We ran GGA-PBE on the (110) surface of SnSiGe2 in I-42d (4.2 Å film, hydrogen-capped) and found that its electron affinity is 3.19 eV.

We ran GGA-PBEsol on rock salt SrS(110) in Fm-3m, cubic (12.7 Å thin film) and found that its electron affinity is 2.13 eV.

When monoclinic Os2P2NCl(010) in Pc, monoclinic (5.6 Å thin film) is calculated with RPBE, the electron affinity is 4.54 eV.

We ran GGA-PBEsol on the (100) surface of Ga2AlPAs2 in I-4m2 (5.9 Å film) and found that its electron affinity is 5.05 eV.

In the lab, CdTe (F-43m) shows an electron affinity of 4.5 eV (300 K). When the (11-20) surface of wurtzite CdTe in P63mc (9.3 Å film) is calculated with PBE+D3(BJ), the electron affinity is 3.85 eV.

We ran HSE06@PBE on a 2D sheet of hexagonal MoSeTe in P63mc, hexagonal (2 layers thick) (remark: doubtful) and found that its electron affinity is 3.12 eV.

When Al2O3 (amorphous) is measured, the electron affinity is 3 eV. We ran HSE06@PBE on the (110) surface of theta-Al2O3 in C2/m (11.4 Å film) and found that its electron affinity is 2.78 eV.

When trigonal MgCdSSe(11-20) in P3m1, trigonal (12.5 Å thin film) is calculated with GGA-PBEsol, the electron affinity is 4.12 eV.

When monoclinic HfZrO4(010) in P21/m, monoclinic (5.4 Å thin film) is calculated with GGA-PBEsol, the electron affinity is 2.76 eV.

As measured, the (10-10) surface of GaN (P63mc) has an electron affinity of 4.06 eV ((10-10) face, scanning tunnelling spectroscopy in vacuum). When GaN(10-10) (8.3 Å thin film) is calculated with optB86b-vdW, the electron affinity is 4.27 eV.

We ran GGA-PBEsol on monoclinic Cd3Zn2S2Se3(010) in Cm, monoclinic (4.2 Å thin film) and found that its electron affinity is 3.60 eV.

We ran DFT-LDA on orthorhombic HInO2(100) in Pmn21, orthorhombic (6.5 Å thin film) and found that its electron affinity is 5.15 eV.

When the (11-20) surface of MgCdSe2 in P3m1 (8.6 Å film) is calculated with GGA-PBEsol, the electron affinity is 4.12 eV.

We ran PBE+D3(BJ) on a 2D sheet of Janus SnSSe (2 layers thick) (remark: doubtful) and found that its electron affinity is 5.04 eV.

When a thin film exposing the (110) face of InP (approximately 8 Å thick, with Y on the outermost In sites) is calculated with GGA-PBEsol, the electron affinity is 3.94 eV.

When the (11-20) surface of Al2GaP2As in P3m1 (3.9 Å film) is calculated with PBE0@PBE, the electron affinity is 3.08 eV.

When a 2D sheet of BiSbI6 is calculated with SCAN, the electron affinity is 3.91 eV.

We ran GGA-PBE on the (010) surface of CdZn2O3 in Imm2 (20.4 Å film) and found that its electron affinity is 5.55 eV.

When trigonal Li2HfF6(10-10) in P-31m, trigonal (4.3 Å thin film) is calculated with HSE06@PBE, the electron affinity is 1.03 eV.

We ran GGA-PBEsol on tetragonal SnWO4(110) in I41md, tetragonal (9.5 Å thin film) (remark: doubtful: the cell isn't fully relaxed) and found that its electron affinity is 4.38 eV.

We ran GGA-PBE on rhombohedral Si2GeSn(11-20) in R3m, rhombohedral (H-passivated thin film, t = 6.2 Å) and found that its electron affinity is 3.36 eV.

As measured, the (110) surface of AlSb (F-43m) has an electron affinity of 3.6 eV ((110) face, photoelectric threshold minus the band gap). We ran HSE on the (110) surface of AlSb in F-43m (6.5 Å film) and found that its electron affinity is 4.95 eV.

When rhombohedral Al4P2AsSb(11-20) in R3m, rhombohedral (10.1 Å thin film) is calculated with PBEsol+D3(BJ), the electron affinity is 4.54 eV.

When a neutral Va_Te center (6-fold site) in a sheet of Sb4S3Te3 (20-atom simulation cell) is calculated with PBE+D3(BJ), the electron affinity is 4.51 eV.